{"compound": "K1 Mn1 P1", "space_group": "P4/nmm, No. 129", "method": "LDA", "remark": "not the ground state", "electronic DOS in a window of about ±0.2 eV centered on the Fermi energy [states/eV per atom]": 0.815, "spin polarization near EF [%]": -47.87, "max. atomic spin moment ms [Bohr magnetons]": 1.609, "experiment": "ordered moment 3.96 μB (powder, for Mn, 12 K, neutron diffraction)"}
{"compound": "TaNbAl6", "space_group": "Cmmm", "system": "-2.25% biaxial strain in the (010) plane", "method": "LAK", "calculated Eg [eV]": 0.0}
{"compound": "BiSbTe3", "system": "sheet, +0.5% biaxial strain in its plane", "method": "MACE-MPA-0+D3(BJ) (machine-learned potential)", "remark": "without LO-TO splitting", "highest Γ-point phonon frequency [1/cm]": 181}
{"compound": "CuPt-ordered In₀.₅Ga₀.₅Sb", "space_group": "R3m, No. 160", "system": "+1.5% biaxial strain in the (0001) plane", "method": "PBEsol", "lowest zone-centre optic mode frequency (negative when imaginary) [1/cm]": 35.57}
{"compound": "Ga1 In1 O6 Zn3", "space_group": "R3m, No. 160", "system": "at 5 GPa", "method": "PBE", "cell parameter a [angstrom]": 3.296, "cell parameter along the c axis [angstrom]": 41.51, "density ρ [g/cc]": 6.078, "average nearest-neighbor distance [angstrom]": 1.977, "shortest bond length from Ga to its first coordination sphere [angstrom]": 1.903, "distance from Ga to its farthest first-shell neighbor [angstrom]": 1.986}
{"compound": "S4 Sn1 Ti1", "space_group": "P3m1, No. 156", "method": "MACE-MPA-0+D3(BJ) (machine-learned potential)", "Hill shear modulus [GPa]": 25.81, "Hill-averaged Young's modulus [GPa]": 65.16, "single-crystal elastic constant C11 [GPa]": 139.7, "single-crystal elastic constant C12 [GPa]": 39.61, "single-crystal elastic constant C13 [GPa]": 14.45, "single-crystal elastic constant C33 [GPa]": 51.90}
{"compound": "Sn3WS4Se4", "system": "sheet, on the lattice of Mo3WS4Se4", "method": "PBE", "remark": "doubtful", "WF [eV]": 4.6}
{"compound": "Co5 Pd3", "space_group": "P-6m2, No. 187", "system": "-0.5% uniaxial strain along [0001]", "method": "MEAM (force field)", "volume [A^3/atom]": 13}
{"compound": "zinc-blende SnC", "space_group": "F-43m", "method": "PBEsol", "bulk modulus B0 [GPa]": 136}
{"compound": "β-Sn₃N₄", "method": "PBEsol", "Hill shear modulus [GPa]": 32.37, "Hill-averaged Young's modulus [GPa]": 88.70, "single-crystal elastic constant C11 [GPa]": 143.6, "single-crystal elastic constant C12 [GPa]": 106.3, "single-crystal elastic constant C13 [GPa]": 70.11, "single-crystal elastic constant C33 [GPa]": 257.0, "experiment": "Sn3N4 (γ, spinel, Fd-3m): shear modulus 64 GPa (nanoindentation)"}
{"compound": "O6 Pb2 Sn1 Ti1", "space_group": "R3m, No. 160", "method": "r²SCAN", "average electron effective mass [mₑ]": 0.99}
{"compound": "ordered PbS₀.₂Se₀.₈", "space_group": "I4/mmm, No. 139", "method": "PBEsol", "cell parameter a [angstrom]": 4.290, "cell parameter along the c axis [angstrom]": 30.31, "density ρ [g/cc]": 8.239, "average nearest-neighbor distance [angstrom]": 3.006, "shortest bond length from Pb to its first coordination sphere [angstrom]": 2.956, "distance from Pb to its farthest first-shell neighbor [angstrom]": 3.079}
{"compound": "Mn1 Pd1 S2", "space_group": "Pmm2, No. 25", "method": "PBEsol", "remark": "not the ground state", "density ρ [g/cc]": 5.136, "average nearest-neighbor distance [angstrom]": 2.299, "cell parameter a [angstrom]": 3.416, "unit-cell edge length b [angstrom]": 6.256, "cell parameter along the c axis [angstrom]": 6.823, "average Mn-site bond length (4 nearest neighbors) [angstrom]": 2.304}
{"compound": "Co1 Ir1 Ni2 Si4", "space_group": "Pm, No. 6", "system": "+2.4% biaxial strain in the (001) plane", "method": "PBEsol", "distance from Co to its farthest first-shell neighbor [angstrom]": 2.772, "relative change in the (001) interplanar spacing [%]": -2.344}
{"compound": "C1 O6 Si2", "space_group": "C222, No. 21", "method": "PBEsol", "density ρ [g/cc]": 2.611, "average nearest-neighbor distance [angstrom]": 1.480, "cell parameter a [angstrom]": 4.891, "unit-cell edge length b [angstrom]": 8.127, "cell parameter along the c axis [angstrom]": 5.252, "average C-site bond length (4 nearest neighbors) [angstrom]": 1.375}
{"compound": "InAs2AlN4", "space_group": "P3m1", "method": "PBE", "volume [A^3/atom]": 14}